Al2ZnTa (P4/mmm, No. 123) by r2SCAN -> average volume per atom 15.2 Å3/atom
chalcopyrite ZnSnP2 (I-42d) by PBEsol+D3(BJ) -> average volume per atom 21.7 Å3/atom
RuS2 (P4_2/mnm, No. 136) by LAK -> average volume per atom 18.1 Å3/atom; vs measured: RuS2 (Pa-3): volume 14.72 Å³/atom (diffraction)
C10H12N2 (Cc, No. 9) by PET-OMat-S+D3(BJ) (machine-learned potential) (remark: doubtful: it relaxed to a cell whose proportions differ from the given one's by over 8%) -> average volume per atom 8.5 Å3/atom; vs measured: volume 8.86 Å³/atom (100 K, diffraction)
HgSe (Pnma, No. 62) by r²SCAN+rVV10 -> average volume per atom 27.3 Å3/atom; vs measured: HgSe (F-43m): volume 28.15 Å³/atom (diffraction)
CsCaSbCl6 (P312), -0.5% biaxial strain in the (0001) plane by LDA (remark: doubtful: it relaxed to a cell whose proportions differ from the given one's by over 8%) -> average volume per atom 31.2 Å3/atom
Hf2SiGeO8 (Pmma) by HSE06 -> average volume per atom 10.4 Å3/atom
rock salt SnSe (Fm-3m, No. 225) by WC -> average volume per atom 26.2 Å3/atom; vs measured: volume 27.27 Å³/atom (diffraction)
ScSb (P6_3/mmc, No. 194), starting prototype: NiAs by vdW-DF2 -> average volume per atom 28.2 Å3/atom; vs measured: ScSb (Fm-3m): volume 24.87 Å³/atom (diffraction)
Ca4Mg2As2BiSb (Cm, No. 8) by r2SCAN -> average volume per atom 28.4 Å3/atom
InAu6O8 (Fm-3m, No. 225) by PBEsol -> average volume per atom 16.3 Å3/atom
SnHf3 (Cmcm, No. 63) by r2SCAN -> average volume per atom 21.4 Å3/atom
In4NPSb2 (P3m1) by PET-MAD-S 1.6 (machine-learned potential) -> average volume per atom 27.1 Å3/atom
Ru2CaBa3S9 (P-3m1, No. 164) by r2SCAN -> average volume per atom 23.4 Å3/atom
Cd2Pb3O8 (C2/m) by PBEsol -> average volume per atom 15.1 Å3/atom
TaAs (Cmcm, No. 63) by HSE06 -> average volume per atom 16.8 Å3/atom